DFT results

PET-OMat-S (machine-learned potential) gives Ge4Ni2PdPt [No. 6] a bulk modulus of 131 GPa.
PBEsol gives a neutral vacant Ru site in Al4CuRu [No. 97] (24-atom supercell) an average displacement of first-nearest-neighbor atoms away from the defect site of -0.052 Å and a greatest distance moved by any host atom of 0.075 Å.
r²SCAN+D3(BJ) gives a two-dimensional (2D) nanosheet of Mo2S3Se [No. 12] (3 monolayers) (remark: doubtful) an electron affinity of 4.09 eV.
MACE-MPA-0 (machine-learned potential) predicts that Cr on the Mn site (site 1 of 2) in Al11Mn4 [No. 2] (1 out of 8) has a substitutional energy of 0.52 eV.
MACE-MPA-0 (machine-learned potential) predicts that Ag substituting for Si (site 1 of 3) in SnSi3O8 [Pmmm] (1 in 9) has a substitutional energy of 9.89 eV.
WC predicts that beta-gallium sesquioxide [No. 12] has an average volume per atom of 10.7 Å3/atom. In the lab, it shows a volume of 10.44 Å³/atom (273 K, diffraction).
PBEsol gives MgSiO3 [C2/m] a ΔEf of -2.73 eV/atom. Experimentally, MgSiO3 (enstatite, Pbca) has a formation enthalpy of -1547.8 kJ/mol (298 K).
PBE predicts that the AgCoIr (100) surface [No. 44] (6.7 Å thick film) (remark: doubtful) has a spin polarization near the Fermi level of -52.33 %.
PBE gives the NiPd (10-10) surface [No. 166] (5.4 Å thick film) a calculated band-gap energy of 0.00 eV.
PBEsol gives Ga substituting for Sn in Mg2SnSiN4 [I-4] (1 in 4) a net spin magnetization integrated over the cell of 0.935 Bohr magnetons and a largest local spin magnetic moment μ_spin of 0.102 Bohr magnetons.
PBE gives Al4As3Sb [R3m] an a-axis length of 4.141 Å, a c-axis length of 40.64 Å, a volumetric mass density of 3.751 g cm⁻³, an avg. NN distance rNN of 2.505 Å and a shortest interatomic distance of 2.482 Å.
r²SCAN gives Ge7Si [No. 146] a ΔEf of 0.18 eV/atom.